[MS2] gallium orthoniobate in F-43m: heat of formation = -2.22 eV atom⁻¹
[DFT-HSE06] InGa2Al3N6 in P3m1: theoretical Eg (direct) = 2.594 eV
[r2SCAN+SOC] TiTaCo2Si2 in Amm2: electronic density of states near the Fermi level (within about 0.2 eV) = 0.659 states/eV per atom
[PET-OMat-S+D3(BJ) (machine-learned potential)] magnesium metagermanate ilmenite: directionally averaged lattice thermal conductivity κL at 300 K = 15.25 W/(m·K), lattice thermal conductivity perpendicular to the c axis at 300 K = 16.11 W/(m·K), lattice thermal conductivity in the c direction at 300 K = 13.55 W/(m·K), isotropic average of the lattice thermal conductivity tensor at 300 K in the absence of isotopic disorder = 15.66 W/(m·K)
[DFT-HSE06] SrMg2PtPb in I4mm: cell volume per atom = 25.5 Å³ per atom
[DFT-r2SCAN] wurtzite zinc telluride, +2.4% shear strain between [11-20] and [0001]: theoretical Eg (direct) = 1.812 eV; vs experiment: ZnTe (P63mc): band gap = 2.3 eV (nanostructure, micro-photoluminescence of single nanowires at room temperature)
[DFT-r2SCAN] Cd3S2Te in P63mc: density ρ = 5.150 g/cm3, mean nearest-neighbor separation = 2.588 Å, unit-cell edge length a = 4.310 Å, cell length c = 21.21 Å, average distance from the Cd site to its 4 nearest neighbors = 2.649 Å
[DFT-r2SCAN] InAl2NP2 in Imm2, +3% biaxial strain in the (001) plane: unit-cell edge length a = 3.882 Å, b = 11.39 Å, cell length c = 5.072 Å, density ρ = 3.623 g/cm3, mean nearest-neighbor separation = 2.114 Å, smallest first-neighbour distance of phosphorus = 2.373 Å
[DFT-r2SCAN] In3AlSb2As2 in C2, at 1.5 GPa (remark: without LO-TO splitting): ω_max(Γ) = 345 cm⁻¹
[AM05] Ti4TaW3Al2 in P4mm: electronic density of states near the Fermi level (within about 0.2 eV) = 0.765 states/eV per atom
[DFT (LDA)] Na2ZnGeSeS3 in Cm: directional harmonic mean hole mass ⟨1/mh*⟩⁻¹ = 1.003 m₀
[DFT (LDA)] Na2CdZn3AlGaTe8 in P1: average electron effective mass = 0.12 m₀
[DFT-r2SCAN] Mg2CoAg in P4/mmm, on the lattice of Mg2PtAg: mean nearest-neighbor separation = 2.770 Å, average distance from the Co site to its 12 nearest neighbors = 2.851 Å
[vdW-DF2] CdZnHg2STe3 in Amm2, -2.4% biaxial strain in the (001) plane: E_strain = 4.612 meV/atom, mean biaxial stress (tension positive) = -0.868 GPa
[PBEsol+DMFT] NbWO4 in P-421m: largest persistent d-electron local moment in the paramagnet = 0.116 Bohr magnetons, highest instantaneous on-site magnetic moment of the d electrons = 1.432 Bohr magnetons, quasiparticle mass renormalisation = 1.039
[DFT-PBEsol] Y4Ti4Ga3Ge in I4mm, on the lattice of Y4Ti4Si3Ge: lowest zone-center optical phonon frequency (negative if imaginary) = 93.08 cm⁻¹